| crystal | space group | expt. | theory | calculated electronic band gap [eV] |
|---|---|---|---|---|
| Ba3La4O9 | #146 | - | hybrid DFT (HSE06) | 4.37 |
| 10H-SiC | #156 | SiC (hexagonal, P63mc): band gap = 3.26 eV | hybrid DFT (HSE06) | 2.90 |
| ordered LiTa0.125Nb0.875O3 | #146 | - | PBE0 | 5.91 |
| Bi2MgO4 | #12 | - | G0W0 with spin-orbit coupling | 3.51 |
| MgCd2Se2S | #36 | - | an optimally tuned hybrid with spin-orbit coupling | 3.09 |
| Al6C3N2 | R-3m | - | hybrid DFT (HSE06) | 2.46 |
| YAsP4 | #11 | - | G0W0 with spin-orbit coupling | 0.82 |
| Ag3Cu3P2S8 | P1 | Ag1.5Cu1.5PS4 (alloy, Pmn21): band gap = 2.37 eV (diffuse reflectance) | hybrid DFT (HSE06) | 2.34 |
| Cd4BeTe5 | #160 | - | r²SCAN+rVV10 | 1.39 |
| kesterite-type Cu2ZnGeSe4 | - | band gap = 1.38 eV (powder, diffuse reflectance) | HSE06+D3 | 1.30 |
| ordered Cu3Ta0.5Nb0.5Se4 | #216 | - | DD-RSH-CAM with spin-orbit coupling | 2.69 |
| Ba2LaAg5Se6 | #12 | - | hybrid DFT (HSE06) | 1.96 |